First-principles data

TPSS run on body-centered cubic Li finished: calculated band gap Eg = 0.00 eV [observed: band gap = 0 eV (bcc, a metal, no gap)]
DFT (PBEsol) run on In6N5As (space group Cm) finished: calculated band gap Eg = 0.00 eV
PBE+D4 run on Cd2PCl (space group P3m1) finished: calculated band gap Eg = 0.00 eV
hybrid DFT (HSE06) run on layered LiCoO2 (space group R-3m) finished: calculated band gap Eg = 4.18 eV
DFT (PBE) run on ScSbGe2Te2 (space group P4mm), biaxial ε∥ = -0.5%, (001) plane finished: calculated band gap Eg = 0.00 eV
GW (G0W0@PBE) run on wurtzite MgO (space group P63mc), +3.6% shear strain between [1-100] and [0001] finished: calculated band gap Eg = 5.48 eV [observed: unstrained MgO (rock salt, Fm-3m): band gap = 7.7 eV]
DFT-LDA run on WS3 (space group P4/nmm), at 2 GPa finished: calculated band gap Eg = 0.00 eV
DFT (PBE) run on Y3Al2 (space group P4_2/mnm), under uniaxial strain of +2.4% in the [001] direction finished: calculated band gap Eg = 0.00 eV
hybrid DFT (HSE06) run on C3Si (space group P-4m2) finished: calculated band gap Eg = 2.60 eV
HSE06@PBE run on ordered Ga0.5Al0.5P0.75As0.25 (space group Amm2), under uniaxial strain of -1.2% in the [010] direction finished: calculated band gap Eg = 2.03 eV
PBE+D3(BJ) run on VMoS3Se (space group P3m1), in the unit cell of NbMoS3Se finished: calculated band gap Eg = 0.00 eV
optB88-vdW run on cubic K3Bi (space group Fm-3m) finished: calculated band gap Eg = 0.34 eV
DFT (PBE) run on Ru2Co2PtAl5 (space group P4mm) finished: calculated band gap Eg = 0.00 eV
GW (G0W0@PBE) run on beta-CsCl, biaxial ε∥ = -2%, (001) plane finished: calculated band gap Eg = 7.57 eV [observed: unstrained CsCl (Pm-3m): band gap = 8.3 eV]
DFT (PBE) run on VTa (space group Cmmm) finished: calculated band gap Eg = 0.00 eV
WC run on ordered In0.75Ga0.25Sb0.25As0.75 (space group Pmm2) finished: calculated band gap Eg = 0.00 eV